SnSSe (R3m) by optB88-vdW -> theoretical energy gap 0.00 eV; vs experiment: SnSSe (alloy, P-3m1): band gap 1.59 eV (nanostructure, diffuse reflectance)
lead tin bromide PbSnBr4 (R-3m) by rev-vdW-DF2 -> volume 34.7 Å3/atom
cesium indium manganese oxide Cs2In2Mn2O7 (P-31m) by PBE+U -> formation enthalpy -1.79 eV per atom
lead tin hydride PbSnH8 (Amm2) by PET-OMAD-S (machine-learned potential) (remark: doubtful: it includes the strain energy of another functional's geometry) -> formation enthalpy 0.16 eV per atom
K2CoNiF6 (P4/mmm), +0.5% biaxial strain in the (001) plane by GGA-PBEsol (remark: doubtful: the run may have ended in a false, metastable or unconverged electronic or spin state) -> a-axis length 4.013 angstrom, c 8.052 angstrom, density ρ 3.966 g/cc, mean nearest-neighbour distance 2.166 angstrom, minimum first-shell distance around Co 2.007 angstrom, longest Co bond length in the first coordination shell 2.024 angstrom
intermetallic MnCoPtCu (Pmmm) by MACE-MPA-0 (machine-learned potential) (remark: without LO-TO splitting) -> highest Γ-point phonon frequency 242 cm-1
ordered InAl0.5Ga0.5O3 (R3), +1.5% shear, axes [1-100] and [0001] by GGA-PBEsol -> conduction-band effective mass 0.23 m_e
CsTlAs2F12 (P-1), -2.4% isotropic strain within the (001) plane by HSE06@PBE -> theoretical energy gap 6.06 eV
PbCd3S4 (R3m) by SevenNet-0 (machine-learned potential) -> lowest ω_opt(Γ) (< 0 if imaginary) 13.60 cm-1
tungsten tin oxide WSnO4 (P4/mmm) by MACE-MPA-0 (machine-learned potential) -> volume 10.8 Å3/atom; vs experiment: WSnO4 (Pnna): volume 13.65 Å³/atom (diffraction)
ordered GaTe0.5Se0.25S0.25, 2D form, under an in-plane biaxial strain of -2.4% by SCAN (remark: doubtful) -> VBM depth below vacuum 5.26 eV
ordered W0.5Mo0.5S1.5Se0.5 (P3m1) by GFN1-xTB (tight binding) (remark: doubtful: it relaxed to a cell whose proportions differ from the given one's by over 8%) -> volume 17.7 Å3/atom
CdZnSi2O6 (R3), +1% uniaxial strain along [1-100] by CHGNet 0.3.0 (machine-learned potential) -> E(ε) − E(0) 0.755 meV per atom, uniaxial stress (tension positive) 2.227 GPa
PbSi3Ge4 (P3m1) by r²SCAN+rVV10 -> density of states within about 0.2 eV of the Fermi energy 0.142 states/eV per atom
rocksalt HgS (Fm-3m) by r²SCAN+D4 -> density of states within about 0.2 eV of the Fermi energy 0.398 states/eV per atom, average Fermi velocity 5.361 10⁵ m/s
ordered PbSe0.6Te0.4 (C2/m), -1.6% isotropic strain within the (0001) plane by r²SCAN0 -> theoretical energy gap 1.40 eV
MgZnAsBr (R3m) by MACE-MPA-0 (machine-learned potential) -> formation enthalpy -0.55 eV per atom
nitratine (NaNO3), +1.5% isotropic strain within the (0001) plane by GGA-PBEsol -> a-axis length 5.190 angstrom, c 16.17 angstrom, density ρ 2.246 g/cc, mean nearest-neighbour distance 1.492 angstrom, minimum first-shell distance around O 1.262 angstrom, longest O bond length in the first coordination shell 1.262 angstrom; vs experiment: unstrained NaNO3 (G0_1 type, R-3c): density 2.257 g/cm³; unstrained NaNO3 (R-3c): a = 5.066, c = 16.593 Å (120 K, neutron diffraction)
OsBC (P63mc) by PET-OMat-S (machine-learned potential) -> formation enthalpy 0.51 eV per atom
intermetallic Ni2GaBi (Pmc2_1), under uniaxial strain of +1.2% in the [001] direction by LDA -> volume 15.6 Å3/atom
hafnium zirconium niobium nitride HfZr2Nb2N5 (Cm), under uniaxial strain of +1.5% in the [010] direction by GGA-PBEsol -> longest Hf bond length in the first coordination shell 2.283 angstrom, average transverse strain -0.413 %
calcite-type ScBO3 (R-3c) by GGA-PBEsol -> a-axis length 4.765 angstrom, c 15.22 angstrom, density ρ 3.455 g/cc, mean nearest-neighbour distance 1.531 angstrom; vs experiment: a = 4.75, c = 15.27 Å (calcite type), density 3.45 g/cm³ (calcite type)
ordered MgSn0.5Si0.5N2 (Aem2) by PET-OMat-S+D3(BJ) (machine-learned potential) -> compression modulus 143 GPa
ordered Sn0.25Ge0.625Si0.125 (I-42m), -1% isotropic strain within the (001) plane by PET-OMAD-S (machine-learned potential) -> E(ε) − E(0) 1.265 meV per atom, average in-plane stress (σxx + σyy)/2 (tensile > 0) -0.821 GPa
ordered Ba0.5Ca0.5TiO3 (Imm2), uniaxial strain ∥ [100]: -3%, transverse dimensions constant by GGA-PBE -> E(ε) − E(0) 9.576 meV per atom, uniaxial stress (tension positive) -8.075 GPa
ordered Zr0.5Hf0.5O2 (P2_1/c), uniaxial strain ∥ [001]: -2.25%, transverse dimensions constant by MACE-MPA-0+D3(BJ) (machine-learned potential) (remark: without LO-TO splitting) -> highest Γ-point phonon frequency 780 cm-1
Ge3Se2Te (Immm) by PET-OMAD-S (machine-learned potential) -> volume 22.9 Å3/atom
hafnium tungsten vanadium carbide HfWVC3 (P-3m1) by GGA-PBE -> volume 10.6 Å3/atom
HgZnSSe (P3m1), -0.8% biaxial strain in the (0001) plane by PET-MAD-S 1.6 (machine-learned potential) -> lowest ω_opt(Γ) (< 0 if imaginary) 17.02 cm-1
Mg3CdN (Pm-3m) by GGA-PBE -> density ρ 3.971 g/cc, mean nearest-neighbour distance 2.365 angstrom, a-axis length 4.368 angstrom, average Mg-site bond length (2 nearest neighbors) 2.184 angstrom
ZrWTaC3 (P3m1) by GGA-PBE -> volume 11.4 Å3/atom
sodium mercury arsenide NaHgAs (P4/nmm) by SevenNet-0 (machine-learned potential) (remark: doubtful: it relaxed to a cell whose proportions differ from the given one's by over 8%) -> formation enthalpy -0.19 eV per atom